Crystal  Space group  System  measured  Theory  Remark  Result
Mo2Re  Fmmm  -  -  PBE  -  density of states within about 0.2 eV of the Fermi level 0.890 states/eV per atom; mean Fermi velocity 6.450 10⁵ m/s
tetragonal CuLiS  No. 131  -  -  r2SCAN  -  volume 14.3 Å³/atom
tetragonal Cs₂TeSeO₈  No. 119  -  -  MACE-MPA-0 (machine-learned potential)  doubtful: it relaxed to a cell whose proportions differ from the given one's by over 8%  volume 25.2 Å³/atom
rhombohedral GaPt₃  No. 166  -  -  r2SCAN  -  density of states within about 0.4 eV of the Fermi level 0.548 states/eV per atom
fcc Li  -  (110) surface plane, 10.7 Å film  -  PBEsol  -  surface energy 0.55 J/m2
tetragonal Fe₂LaGe₂  No. 139  (100) surface plane, 8.2 Å film  -  PBEsol  doubtful  surface energy 1.90 J/m2
monoclinic MgGeO₃  No. 12  neutral Ge on the Mg site, 30-atom cell  undoped MgGeO3 (Pbca): optical gap = 5.68 eV (polycrystal, 295 K, diffuse reflectance)  mBJ  -  computed widest gap near the Fermi level 2.240 eV; computed gap between filled and empty levels 1.976 eV
cubic Ni₃CoSi₈  No. 221  -  -  SCAN  -  density of states within about 0.4 eV of the Fermi level 0.186 states/eV per atom
monoclinic SnVS₄  No. 10  2D form, 1 layer  -  LDA  -  work function 6.04 eV
orthorhombic Ru₂HfSrGe₂  No. 31  (100) surface plane, 6.6 Å film  -  PBE  -  mean distance to the nearest neighbour 2.571 Å; distance between the film's outermost nuclei 5.327 Å; shortest distance between two atoms 2.417 Å
CeMg2Si2-type Pd₂BaAs₂  -  -  -  PBEsol  -  volume 21.2 Å³/atom
monoclinic ordered MoTe₁.₅S₀.₅  No. 8  2D form, 1 layer  -  r2SCAN+rVV10  doubtful  ionization potential 4.91 eV
trigonal GaSc₂N₃  No. 164  -  -  PET-OMAD-S (machine-learned potential)  -  formation energy -1.44 eV/atom
ZrTiSe4  P2/m  sheet, 3 layers  -  r2SCAN+SOC  -  work function 5.51 eV
zinc-blende GaP  F-43m  (110) surface, 9.7 Å film  surface energy = 1.9 J/m² (zinc-blende, (110) face)  SevenNet-0 (machine-learned potential)  -  surface energy 0.69 J/m2
monoclinic NiPt₅Hf₂Si₈  No. 6  -  -  r2SCAN  -  lattice constant a 5.599 Å; lattice constant b 7.219 Å; lattice constant c 6.250 Å; density 10.62 g/cm³; mean distance to the nearest neighbour 2.450 Å; β of the conventional cell 90.33 °
monoclinic Bi₃SbSeTe₅  No. 8  (010) surface plane, 4.3 Å film  -  PET-MAD-S 1.6 (machine-learned potential)  -  surface energy 0.22 J/m2
Bi2Sb2SeTe5  Pm  sheet, 1 layer  -  PBE+D3(BJ)  -  mean distance to the nearest neighbour 2.975 Å; height between the outermost atoms 7.546 Å; lattice constant a 4.255 Å; lattice constant b 7.386 Å
monoclinic HfIn₂SiO₇  No. 8  -  -  SevenNet-l3i5+D3(BJ) (machine-learned potential)  -  shear modulus (Hill average) 39.64 GPa; Young's modulus (Hill average) 106.2 GPa; highest zone-centre vibration of the computed cell 1009 cm⁻¹; energy of mixing from In2Hf2O7 and In2Si2O7 in the C2/m structure 5.045 meV/atom; Poisson's ratio (Hill average) 0.339; longitudinal speed of sound in a polycrystal 5.193 km/s
GdRuPdSi2  I-4m2  (100) surface, 8.2 Å film  -  PBE  -  spin polarisation near the Fermi level -4.54 %; largest spin moment on one atom 6.947 μB
GeSi5  P2/m  Al substituting for Ge, 1 in 4  -  PBEsol  -  computed widest gap near the Fermi level 0.246 eV; computed gap between filled and empty levels 0.000 eV
WMo3S3Se5  P3m1  -  -  PBE+D3(BJ)  -  lattice constant a 3.226 Å; lattice constant c 24.98 Å
Zn2NCl  R3m  -  -  PET-OMAD-S+D3(BJ) (machine-learned potential)  -  bulk modulus 58 GPa
SiGeC2  P-4m2  (100) surface, 4.7 Å film, hydrogen-capped  -  PET-OMAD-S (machine-learned potential)  -  surface energy relative to the bulk and H2 molecules -0.224 J/m²
monoclinic Ni₂Fe₅  No. 12  -  -  PBEsol  -  formation energy 0.07 eV/atom
monoclinic ordered Hf₁.₅Ti₀.₅N  No. 9  -  -  PBE  -  density of states within about 0.4 eV of the Fermi level 0.467 states/eV per atom
4H-ZnSe  P63mc  (10-10) surface, 3.4 Å film  ZnSe (F-43m): electron affinity = 4.09 eV (approximate value)  LDA  -  electron affinity 3.90 eV
HfZrSi2O8  I-4m2  neutral Si vacancy (site 2 of 2), 36-atom cell  -  PBE  -  net spin moment of the cell 4 μB; largest spin moment on one atom 0.693 μB
α-CsCl  No. 221  -  band gap = 8.1 eV  HSE06@PBE  -  computed smallest direct gap 6.643 eV
Cs2NiO2  I4/mmm  (110) surface, 6.2 Å film  -  PBE+U  -  largest spin moment on one atom 1.436 μB
monoclinic ordered Zr₀.₅Ti₀.₅Si  No. 11  (010) surface plane, 5.5 Å film  -  revPBE  -  work function 3.76 eV
trigonal LuF₃  No. 164  (11-20) surface plane, 3.9 Å film  -  PBE  -  surface energy 0.14 J/m2